Simulation summary

HSE06+D3(BJ) run on trigonal NbPt3Se6Te2 (P3m1, #156) (remark: doubtful: it includes the strain energy of another functional's geometry) finished: formation energy = -0.50 eV atom⁻¹
HSE06 run on Hg4Sn2S3Te3 (P3m1) finished: calculated energy gap = 0.00 eV
PBEsol run on monoclinic AgInSe4Zn2 (Pm, #6) finished: G_Hill = 18.51 GPa, Young's modulus (Voigt–Reuss–Hill average) = 50.13 GPa, νH = 0.354, polycrystalline longitudinal elastic wave velocity vl = 3.826 km/s, aggregate shear-wave velocity VS = 1.819 km/s, Debye temperature from elastic constants = 208.8 K
PET-OMat-S+D3(BJ) (machine-learned potential) run on Hf4SnS7Se3 (P3m1), +0.8% uniaxial strain along [11-20] finished: strain energy Es = 0.547 meV per atom, uniaxial stress σ (positive in tension) = 0.955 GPa
r2SCAN run on Zn2SiO4 (I4/mmm) (remark: doubtful) finished: hole eff. mass (directional harmonic avg.) = 1.595 m0
r2SCAN run on Heusler Co2FeSi, +1.5% uniaxial deformation along [111] finished: magnetic moment per atom = 1.50 μB/atom; vs experiment: unstrained Co2FeSi (L2_1 Heusler, Fm-3m): saturation moment per atom 1.492 μB (5 K, SQUID magnetometry)
r2SCAN run on orthorhombic ordered Sn1.5Si1.5Pb2 (Imm2, #44) finished: density ρ = 6.468 g/cm³, mean nearest-neighbour (NN) spacing = 2.717 Å, lattice parameter along the a axis = 4.446 Å, cell parameter along the b axis = 4.476 Å, cell length c = 32.75 Å, mean bond length between the Pb site and its 4 nearest neighbours = 2.875 Å
PET-OMAD-S (machine-learned potential) run on tetragonal Au3Y4Zn (P4/mmm, #123) finished: formation energy = -0.74 eV atom⁻¹
PBEsol run on rhombohedral AlAs2Ga3P2 (R3m, #160) finished: calculated direct band gap = 1.023 eV
PBEsol run on NbV4Rh (F-43m), +1.5% uniaxial strain along [001] finished: volume = 14.0 A^3/atom
r2SCAN run on La4NiO8 (Cmmm) finished: formation energy = -3.11 eV atom⁻¹
vdW-DF-cx run on monoclinic C6H12 (P2_1/c, #14), external pressure of 3 GPa finished: CBM effective mass = 1.48 m0